Calculated properties

## tetragonal CoPd3 (No. 123), Zn_Pd (next to 12 Pd), 1 in 24
HSE06 results
electronic density of states near the Fermi level (within about 0.4 eV): 0.331 states/eV per atom
near-E_F spin polarization: -30.02 %
largest on-site spin moment: 2.450 μB

## orthorhombic KHg2AlS4 (No. 23), Hg_Al (q = 0), 32-atom cell
mBEEF results
total magnetization of the cell: 0.998 μB
largest on-site spin moment: 0.126 μB

## orthorhombic tellurium(IV) oxide (TeO2) (No. 46), (010) face, 13.1 Å film
HSE06 results
computed band gap: 3.83 eV
measured: bulk TeO2 (α, P41212): optical gap 3.75 eV

## monoclinic SnGeS3 (No. 14), isolated sheet, 1 layer
HSE06@PBE results
CBM depth below vacuum: 3.40 eV

## orthorhombic BaNiGe (No. 62), (010) face, 4.2 Å film
HISS+SOC results
computed E_g^dir: 0.642 eV

## H4NI phase III
PBEsol+SOC results
computed maximum bandgap in the neighbourhood of the Fermi energy: 3.448 eV
computed ε(lowest unoccupied) − ε(highest occupied): 3.448 eV

## Co4AgSe8 (I-4m2), neutral Ag-on-Co antisite, 26-atom cell
r2SCAN results
electronic density of states near the Fermi level (within about 0.4 eV): 0.527 states/eV per atom

## Cs4Pb4I3Cl9 (Pm)
TM results
remark: doubtful: it includes the strain energy of another functional's geometry
mixing energy relative to CsPbI3 and CsPbCl3 in the Pnma structure: 18.92 meV/atom

## RhPdZnGa, (110) film, about 8 Å thick
rev-vdW-DF2 results
computed band gap: 0.00 eV

## tetragonal NbNiSi2 (No. 129), Si_Nb (q = 0), 32-atom cell, from the pure elements
PBEsol results
defect formation energy: 3.96 eV

## MgCd6Se6Te (R3m), neutral Cd vacancy (site 5 of 6), 42-atom cell, from the pure elements
SCAN results
remark: doubtful: it includes the strain energy of another functional's geometry
defect formation energy: 3.82 eV

## tetragonal Ti4IrAu (No. 123), (110) face, 4.3 Å film
PET-OMAD-S (machine-learned potential) results
γ_surf: 1.86 J m⁻²

## monoclinic strontium tungsten oxide (SrWO4) (No. 15), Cd_W, 1 in 4
DD-r2SCANH results
remark: doubtful
computed maximum bandgap in the neighbourhood of the Fermi energy: 4.468 eV

## trigonal SrFeO6I (No. 149), (11-20) face, 10.4 Å film
r2SCAN+rVV10 results
remark: not the ground state
valence band maximum below the vacuum level: 6.49 eV

## tetragonal Sr2NbO4 (No. 139)
r2SCAN results
E_form: -3.04 eV/atom

## tetragonal Ba2Au7Bi (No. 115), Sb_Bi, 1 in 4
r2SCAN results
substitution energy E_sub: -0.21 eV

## orthorhombic VRh5 (No. 65), (010) face, 5.6 Å film
v2-sregTM results
electronic density of states near the Fermi level (within about 0.2 eV): 0.970 states/eV per atom

## ScPd2Ni (P4/mmm)
HSE12s results
electronic density of states near the Fermi level (within about 0.4 eV): 0.362 states/eV per atom
near-E_F spin polarization: -69.75 %
largest on-site spin moment: 1.070 μB

## monoclinic PtV2Se6 (No. 12)
r2SCAN+D3(BJ) results
a-axis length: 13.03 Å
cell parameter along the b axis: 3.495 Å
length of lattice vector c: 8.422 Å

## triclinic ordered HgS0.1Se0.1Te0.8 (No. 1), Sb_Te (site 7 of 8), 1 in 16
LDA results
remark: doubtful: it includes the strain energy of another functional's geometry
substitution energy E_sub: 0.72 eV

## Heusler NbCo2Al, Mo_Nb, 1 in 8
r2SCAN results
electronic density of states near the Fermi level (within about 0.4 eV): 0.218 states/eV per atom
near-E_F spin polarization: 92.04 %
total magnetization of the cell: 17 μB
largest on-site spin moment: 1.246 μB

## tetragonal ordered Mg2.5Cd0.5La4Ge (No. 139)
PBEsol results
E_form: -0.30 eV/atom

## B2 VRu, Zn_V, 1 in 16
r2SCAN-L results
electronic density of states near the Fermi level (within about 0.4 eV): 1.351 states/eV per atom

## orthorhombic YPdAl, (001) face, 11.5 Å film
r2SCAN+D3(BJ)-ATM results
E_vac − E_F: 3.24 eV

## tetragonal Ti2Mo2Rh (No. 139), (110) face, 4.4 Å film
r2SCAN results
avg. NN distance r_NN: 2.497 Å
film thickness (nucleus to nucleus): 2.125 Å
minimum interatomic distance: 2.461 Å

## chalcopyrite magnesium silicon diphosphide
HISS results
computed maximum bandgap in the neighbourhood of the Fermi energy: 2.291 eV
computed ε(lowest unoccupied) − ε(highest occupied): 2.291 eV
measured: band gap 2.34 eV (chalcopyrite, UV-vis-NIR transmittance)

## wurtz-stannite Ag2CdGeS4, Re_Ge, 1 in 4
r2SCAN results
computed maximum bandgap in the neighbourhood of the Fermi energy: 0.753 eV
computed ε(lowest unoccupied) − ε(highest occupied): 0.198 eV
measured: undoped Ag2CdGeS4 (orthorhombic, Pna2_1, Pna21): band gap 2.32 eV

## tetragonal ordered Hf0.5Ti1.5Cu (No. 99)
HISS results
electronic density of states near the Fermi level (within about 0.2 eV): 0.321 states/eV per atom

## tetragonal Zr2VSi2 (No. 127), (100) face, 13.3 Å film
r2SCAN results
avg. NN distance r_NN: 2.570 Å
film thickness (nucleus to nucleus): 12.17 Å
minimum interatomic distance: 2.404 Å

## ScNiGa2 (Cmcm)
PBEsol results
electronic density of states near the Fermi level (within about 0.4 eV): 0.419 states/eV per atom
arithmetic mean of the Voigt and Reuss shear moduli: 67.83 GPa
polycrystalline Young's modulus (Hill): 171.3 GPa
Poisson's ratio (Voigt–Reuss–Hill average): 0.263
speed of sound (longitudinal, polycrystalline): 5.606 km/s
speed of sound (shear waves, polycrystal): 3.180 km/s

## tetragonal VHfTaC3 (No. 107)
r2SCAN results
electronic density of states near the Fermi level (within about 0.2 eV): 0.474 states/eV per atom

## LaRhSn2 (Cmcm), (001) surface, 9.2 Å film
PET-OMat-S (machine-learned potential) results
γ_surf: 0.84 J m⁻²